Compound	Space group	experiment	Method	V/N [Å^3/atom]
H4B2O4	P21/c, no. 14	volume = 8.98 Å³/atom (273 K, diffraction)	r²SCANh	9.0
Ba3V4O13	C2/c, no. 15	volume = 16.68 Å³/atom (diffraction)	r²SCANh	16.8
K2Ce(PO4)2	I41/amd, no. 141	volume = 15.86 Å³/atom (diffraction)	HSE06+D3	15.5
AuI	P42/ncm	volume = 32.48 Å³/atom (diffraction)	OFR2	32.0
orthorhombic PdS2	-	volume = 18.99 Å³/atom (diffraction)	PET-OMATPES (a learned potential that was trained on r²SCAN), at its own relaxed structure and not DFT's	20.1
Ba3P3O10Cl	Pca21, no. 29	volume = 16.64 Å³/atom (293 K, diffraction)	vdW-DF3-opt2	16.5
Ba9SrTi10O30	P4, no. 75	-	revPBE	13.8
BaSO4	Pnma, no. 62	volume = 14.45 Å³/atom (diffraction)	vdW-DF2	15.4
witherite (BaCO3)	Pnma	volume = 15.19 Å³/atom (diffraction)	optB86b-vdW	15.0
AlI3	P21/c, no. 14	volume = 41.17 Å³/atom (diffraction)	HSE06+D3	38.7
Zr5Pb3	P63/mcm, no. 193	volume = 23.04 Å³/atom (diffraction)	HSEsol	22.8
Pd2ZrGa	Fm-3m	-	B3LYP	17.2
tetragonal AgInSe2	-	volume = 27.00 Å³/atom (diffraction)	PBE0	28.2
tetragonal TlInTe2	I4/mcm	volume = 32.28 Å³/atom (diffraction)	DFT (PBEsol)	31.5
K2S	Fm-3m, no. 225	volume = 33.65 Å³/atom (diffraction)	DFT (PBE)	34.6
rock-salt BaTe	-	volume = 42.62 Å³/atom (diffraction)	BEEF-vdW	45.1
orthorhombic ZnAs	-	volume = 19.46 Å³/atom (100 K, diffraction)	rVV10	20.6
LuCo3B2	P6/mmm	volume = 10.77 Å³/atom (diffraction)	r²SCAN+rVV10	10.4
Hg3Se2Br2	C2/m, no. 12	volume = 28.79 Å³/atom (diffraction)	revPBE+D3	28.4
hexagonal perovskite Ba5Nb4O15	-	volume = 14.28 Å³/atom (298 K, diffraction)	vdW-DF3-opt2	14.3
CsLiSO4	Pnma, no. 62	volume = 16.25 Å³/atom (diffraction)	DFT (PBEsol)	16.1
orthorhombic PtGe	-	volume = 16.14 Å³/atom (diffraction)	r2SCAN meta-GGA	16.4
Co2Si	Pnma	volume = 10.89 Å³/atom (diffraction)	HSEsol	10.5
hexagonal ReB2	P63/mmc	volume = 9.08 Å³/atom (diffraction)	HSE06 hybrid DFT	9.0